Compound	Space group	Case	Functional	Remark	top zone-centre optical mode [cm-1]	experimental value
In2CS	R3m	-	LDA	without LO-TO splitting	547	-
NaAlSi	P4/nmm	+2.25% biaxial strain in (001), no Poisson relaxation	PET-OMat-S (machine-learned potential)	without LO-TO splitting	361	-
ceria (CeO2)	Fm-3m	-	SevenNet-0 (machine-learned potential)	without LO-TO splitting	410	highest zone-centre phonon = 464 cm⁻¹ (cubic fluorite, ceramic, 300 K, Raman scattering)
zinc-blende boron monophosphide	F-43m	-	PBE	without LO-TO splitting	800	highest zone-centre phonon = 794 cm⁻¹ (zinc blende, 300 K, Raman scattering)
Sc$_{2}$InN$_{3}$	P4/mmm	uniaxial [001] strain of +1.5%	PBEsol	without LO-TO splitting	599	-
α-PbO2-type tin(IV) oxide	Pbcn	-	PBEsol	without LO-TO splitting	713	SnO2 (rutile, P42/mnm): highest zone-centre phonon = 776 cm⁻¹ (B2g Raman)
SnMoSe$_{2}$Te$_{2}$	P-6m2	-	PBE+D3(BJ)	without LO-TO splitting	339	-
BaCaHf$_{2}$O$_{6}$	P4mm	-	MACE-MPA-0 (machine-learned potential)	without LO-TO splitting	767	-
Li$_{2}$BiNbO$_{6}$	R-3	-	PET-OMAD-S (machine-learned potential)	without LO-TO splitting	752	-
BaAl$_{2}$HfO$_{6}$	P4/mmm	-	MACE-MPA-0 (machine-learned potential)	without LO-TO splitting	842	-
ordered Sc$_{0.75}$Ga$_{0.25}$N	Pm	-	PET-MAD-S 1.6 (machine-learned potential)	without LO-TO splitting	657	-
TiSiC2	P3m1	-	PET-OMat-S (machine-learned potential)	without LO-TO splitting	1208	-
Hf$_{3}$VSi$_{8}$	C222	-	PET-OMat-S (machine-learned potential)	without LO-TO splitting	393	-
ZrSiC$_{2}$	R3m	+2.25% strain along the [0001] axis, no transverse cell relaxation	r2SCAN	without LO-TO splitting	738	-
MgGeN2	R3m	-0.8% biaxial strain in the (0001) plane	MACE-MPA-0+D3(BJ) (machine-learned potential)	without LO-TO splitting	811	-
ordered Mg$_{0.5}$Zn$_{0.5}$O	Pmn2$_{1}$	uniaxial [010] strain of -2%	MACE-MPA-0 (machine-learned potential)	without LO-TO splitting	522	-
hexagonal close-packed zirconium	-	-	PET-OMAD-S (machine-learned potential)	without LO-TO splitting	162	-
Ge$_{2}$ZrTiO$_{6}$	I4mm	-	PBE	without LO-TO splitting	840	-
rutile titanium(IV) oxide	P4$_{2}$/mnm	(001) in-plane biaxial strain of +0.75%	GFN1-xTB (tight binding)	without LO-TO splitting	653	unstrained TiO2 (rutile, P42/mnm): highest zone-centre phonon = 826 cm⁻¹ (B2g, highest Raman-active mode)
SrHfCu$_{2}$Sb$_{4}$	P4mm	-	PET-MAD-S 1.6 (machine-learned potential)	without LO-TO splitting	183	-
Zn$_{2}$BiBr	P3m1	-	PBE+D3(BJ)	without LO-TO splitting	194	-
Sr$_{2}$GaVO$_{6}$	Fm-3m	-	PBE	without LO-TO splitting	768	-
1T-platinum disulphide	-	cell parameters taken from PtSe$_{2}$	PBE+D3(BJ)	without LO-TO splitting	302	PtS2 (P-3m1): highest zone-centre phonon = 343 cm⁻¹ (film, Raman)
2H-Si$_{0.5}$Ge$_{0.5}$	-	(0001) in-plane biaxial strain of +3.6%	vdW-DF-cx	without LO-TO splitting	380	Si0.5Ge0.5 (diamond-type random alloy, Fd-3m): highest zone-centre phonon = 490 cm⁻¹ (film, 300 K, Raman scattering)
ε-iron monosilicide	P2$_{1}$3	uniaxial [111] strain of -1.5%	PBEsol	without LO-TO splitting	495	unstrained FeSi (cubic B20, P213): highest zone-centre phonon = 454 cm⁻¹ (single crystal, 4 K, far-infrared reflectivity)
rock-salt zirconium(IV) carbide	Fm-3m	-	rev-vdW-DF2	without LO-TO splitting	421	zone-centre TO phonon = 13 THz (zone-centre optical mode, TO and LO not distinguished)
TaNb3N4	Pmm2	+4.5% biaxial strain in the (001) plane, other dimensions held	PET-OMat-S (machine-learned potential)	without LO-TO splitting	560	-
NbNiSi	F-43m	-	revPBE	without LO-TO splitting	292	-
Li$_{2}$ScAlO$_{4}$	P-3m1	-	PBE	without LO-TO splitting	926	-
SbGa3PAs3	Pm	-	GFN1-xTB (tight binding)	without LO-TO splitting	334	-
SrAl$_{2}$HfO$_{6}$	R32	-	MACE-MPA-0 (machine-learned potential)	without LO-TO splitting	776	-
Ge$_{3}$Sb$_{4}$	P6$_{3}$/m	-	LDA	without LO-TO splitting	218	-